Computed values

Calculations on NiAl2 [P-3m1] with LDA yield an average DOS within approximately ±0.2 eV of the Fermi level of 0.400 states/eV per atom.
Calculations on rhombohedral antimony (-1% biaxial strain in the (0001) plane) with PBEsol (remark: doubtful: the k-mesh, or the interpolation on it, may be too coarse) yield an average DOS within approximately ±0.2 eV of the Fermi level of 0.093 states/eV per atom.
Calculations on RuIrPtCu [P3m1] with PBE yield an average DOS within approximately ±0.2 eV of the Fermi level of 0.996 states/eV per atom and a mean Fermi speed of 4.131 10⁵ m/s.
With r2SCAN, we obtain for tetragonal Ti₃Ag [I4/mmm] (on the lattice of AgAl3) an average DOS within approximately ±0.2 eV of the Fermi level of 1.472 states/eV per atom and a mean Fermi speed of 1.876 10⁵ m/s.
With PBEsol+SOC, we obtain for Heusler ZrCu2Al [Fm-3m] an average DOS within approximately ±0.2 eV of the Fermi level of 0.313 states/eV per atom and a mean Fermi speed of 7.171 10⁵ m/s.
Calculations on B2 RuGa [Pm3̄m] with optB88-vdW yield an average DOS within approximately ±0.2 eV of the Fermi level of 0.980 states/eV per atom and a mean Fermi speed of 4.424 10⁵ m/s.
Calculations on L12 Pd₃La with r2SCAN yield an average DOS within approximately ±0.2 eV of the Fermi level of 0.231 states/eV per atom, a mean Fermi speed of 7.879 10⁵ m/s, an orientationally averaged unscreened plasma frequency of 4.609 eV and an orientation-averaged ρλ product of 18.99 10⁻¹⁶ Ω m².
Calculations on orthorhombic Mo₂WNb [Cmmm] with LDA yield an average DOS within approximately ±0.2 eV of the Fermi level of 0.451 states/eV per atom, a mean Fermi speed of 7.268 10⁵ m/s, an orientationally averaged unscreened plasma frequency of 7.342 eV and an orientation-averaged ρλ product of 8.347 10⁻¹⁶ Ω m².
With PBE, we obtain for tetragonal IrScSi₃ [I4mm] an average DOS within approximately ±0.2 eV of the Fermi level of 0.318 states/eV per atom.
With PBEsol+SOC, we obtain for B19 IrMo [Pmma] an average DOS within approximately ±0.2 eV of the Fermi level of 0.693 states/eV per atom and a mean Fermi speed of 5.339 10⁵ m/s.
With PBEsol, we obtain for tetragonal TaTiC₂ [I4₁/amd] an average DOS within approximately ±0.2 eV of the Fermi level of 0.284 states/eV per atom.
With PBEsol, we obtain for body-centered cubic vanadium (+1% biaxial strain in the (001) plane, other dimensions held) an average DOS within approximately ±0.2 eV of the Fermi level of 1.746 states/eV per atom, a mean Fermi speed of 4.006 10⁵ m/s, an orientationally averaged unscreened plasma frequency of 8.246 eV, an intraband plasma energy for polarisation parallel to the basal plane of 8.220 eV, a Drude plasma energy ħω_p along the c axis of 8.297 eV and an orientation-averaged ρλ product of 3.440 10⁻¹⁶ Ω m². Experiment gives unstrained V (Im-3m) a plasma energy of 4.9 eV (295 K, Drude fit) and a plasma energy of 5.29 eV (from infrared Drude fit, optical).
With LDA, we obtain for tetragonal ScB₂C₂ [P4/mbm] an average DOS within approximately ±0.2 eV of the Fermi level of 0.167 states/eV per atom, a shear modulus (VRH average) of 126.0 GPa, an aggregate Young's modulus Y (VRH) of 314.1 GPa, a C11 of 610.3 GPa, a C12 of 294.5 GPa and a C13 of 15.64 GPa.
With PBEsol, we obtain for half-Heusler magnesium silver antimonide (at 6 GPa) an average DOS within approximately ±0.2 eV of the Fermi level of 0.143 states/eV per atom, a shear modulus (VRH average) of 25.96 GPa, an aggregate Young's modulus Y (VRH) of 71.37 GPa, a C11 of 113.3 GPa, a C12 of 85.87 GPa and a C44 of 39.74 GPa. Experiment gives MgAgSb (I-4c2) a Young's modulus of 55 GPa (polycrystal, nanostructure, indentation).
Calculations on tetragonal MoWNb [I4mm] with PBE yield an average DOS within approximately ±0.2 eV of the Fermi level of 0.429 states/eV per atom and a mean Fermi speed of 7.782 10⁵ m/s.
With PW91, we obtain for tetragonal InScBiN₃ [I4mm] an average DOS within approximately ±0.2 eV of the Fermi level of 0.113 states/eV per atom.